Computed values

Sc4AgCu2Zn [R-3m]
functional: PBEsol
elastic constant C33: 160.7 GPa
elastic constant C44: 34.64 GPa
Poisson's ratio (Hill average): 0.315
longitudinal speed of sound in a polycrystal: 5.062 km/s
transverse speed of sound in a polycrystal: 2.628 km/s
elastic Debye temperature: 336.5 K

D019 InNi3, uniaxial strain ε = -1.6% along [0001]
functional: r2SCAN
net magnetic moment: 0.21 μB per atom

Y2AsSb [P-3m1]
functional: r2SCAN
formation energy: -1.54 eV per atom

HfSr3GeO7 [I4mm, tetragonal]
functional: PBEsol
theoretical smallest direct gap: 3.152 eV

Cu6NiGe [P-6m2, hexagonal]
functional: SevenNet-l3i5 (machine-learned potential)
remark: without LO-TO splitting
highest zone-center phonon frequency: 258 cm⁻¹

Cu3Al5 [C2/m]
functional: r2SCAN
lattice constant a: 11.34 Å
lattice constant b: 2.769 Å
lattice constant c: 8.762 Å
density: 4.847 g/cm³
mean distance to the nearest neighbour: 2.570 Å
β of the conventional cell: 125.8 °

Al3Cr [I4/mmm, tetragonal], uniaxial strain ε = -2% along [001]
functional: PBEsol
remark: not the ground state
lattice constant a: 3.810 Å
lattice constant c: 15.63 Å
density: 3.892 g/cm³
mean distance to the nearest neighbour: 2.694 Å
shortest distance from Cr to its first shell of neighbours: 2.694 Å
longest distance from Cr to its first shell of neighbours: 2.750 Å

ZrBi2Ag2O4Se2 [I4/mmm, tetragonal], +0.75% isotropic strain within the (001) plane
functional: PET-OMAD-S (machine-learned potential)
energy relative to the unstrained cell: 1.414 meV/atom
mean in-plane stress, positive in tension: 1.856 GPa

NaSn2As2 [R-3m]
functional: rev-vdW-DF2
density of states within about 0.2 eV of the Fermi level: 0.335 states/eV per atom

calcium carbide [P-1, triclinic]
functional: GW (G₀W₀@PBE)
theoretical smallest direct gap: 4.328 eV

TiZr4ScSi4 [P4/m, tetragonal]
functional: PBEsol
remark: without LO-TO splitting
highest zone-center phonon frequency: 413 cm⁻¹

WC-type niobium nitride, [0001], [11-20] shear strain component = +3%
functional: TASK
density of states within about 0.2 eV of the Fermi level: 0.077 states/eV per atom

TlLaSeTe [R3m, rhombohedral]
functional: AM05
hole mass (harmonic mean over directions): 0.298 m_e
shear modulus (Hill average): 18.96 GPa
Young's modulus (Hill average): 47.78 GPa
elastic constant C11: 60.34 GPa
elastic constant C12: 18.25 GPa

Hf3S5Se [R3, rhombohedral]
functional: GW (G₀W₀@r2SCAN)
theoretical smallest direct gap: 2.586 eV
experimental value: Hf3S5Se (alloy, P-3m1): band gap 1.73 eV (300 K, optical absorption edge)

C5H5BO4 [P21/c, monoclinic], -1.2% isotropic strain within the (001) plane
functional: DD-RSH-CAM
theoretical smallest direct gap: 5.298 eV

CuCo [Pmma, orthorhombic], under 20 GPa
functional: HSE06
remark: doubtful
volume: 10.8 Å³ per atom

MoSn3Se8 [P-3m1]
functional: PET-OMat-S (machine-learned potential)
remark: doubtful: it includes the strain energy of another functional's geometry
formation energy: -0.29 eV per atom

Cr5CsTe8 [C2/m, monoclinic], under 0.5 GPa
functional: r2SCAN
lattice constant a: 20.55 Å
lattice constant b: 4.008 Å
lattice constant c: 9.767 Å
density: 6.024 g/cm³
mean distance to the nearest neighbour: 2.802 Å
mean distance from the Te site to its first shell of neighbours: 2.763 Å

AlNb2C [P63/mmc, hexagonal], using the Zr2AlC cell parameters
functional: optB86b-vdW
density of states within about 0.2 eV of the Fermi level: 0.502 states/eV per atom

MnTe [P63/mmc], -2% biaxial strain in the (0001) plane
functional: PBEsol
remark: doubtful
lattice constant c: 6.342 Å
strain normal to the (0001) plane: 1.664 %
experimental value: unstrained MnTe (hexagonal, P63/mmc): a = 4.15, c = 6.71 Å

ZrCaN2 [R-3m, rhombohedral], ordered P2/m structure with 50% unlike-atom pairs
functional: r2SCAN
energy relative to the R-3m order: 0.000 meV/atom

NbSnS3Se [P3m1], on the lattice of NbPtS3Se
functional: PBEsol+DMFT
largest lasting moment of a d shell in the paramagnet: 0.205 μB
largest instantaneous moment of a d shell: 1.696 μB
mass enhancement of the quasiparticles: 1.141

Al3AgAs2Se2 [P-4m2, tetragonal]
functional: PBEsol
volume: 23.6 Å³ per atom

Zr4Ti2BSb2 [Amm2], +2% biaxial strain in the (100) plane
functional: SevenNet-l3i5 (machine-learned potential)
energy relative to the unstrained cell: 5.363 meV/atom
mean in-plane stress, positive in tension: 2.257 GPa

KS8 [C2/m, monoclinic], under 1.5 GPa
functional: PBEsol
density of states within about 0.2 eV of the Fermi level: 0.417 states/eV per atom

Tl2LiAgBr2Cl2 [Pmm2]
functional: CAM-B3LYP
theoretical smallest direct gap: 6.372 eV
median energy of the optical transitions: 10.37 eV

InMn3Zr2 [R-3m, rhombohedral], under 5 GPa
functional: r2SCAN
density of states within about 0.2 eV of the Fermi level: 0.866 states/eV per atom

ordered Hf0.5Ti1.5SiC3 [P3m1, trigonal]
functional: TASK
mean electron effective mass: 0.74 electron masses

AgGe2P3 [Imm2, orthorhombic]
functional: r2SCAN-L
volume: 21.1 Å³ per atom

Ir2Y7Te2 [Imm2, orthorhombic], biaxially strained by +1.5% in the (010) plane, cell otherwise fixed
functional: PBEsol
density of states within about 0.4 eV of the Fermi level: 0.828 states/eV per atom
energy relative to the unstrained cell: 5.344 meV/atom
mean in-plane stress, positive in tension: 2.297 GPa

AlIn3YN5 [R3m, rhombohedral]
functional: HSE06
volume: 15.0 Å³ per atom

neptunium [P4/nmm, tetragonal]
functional: CHGNet 0.3.0 (machine-learned potential)
remark: doubtful: it relaxed to a cell whose proportions differ from the given one's by over 8%
lowest optical phonon at the zone centre (negative if imaginary): 24.77 cm⁻¹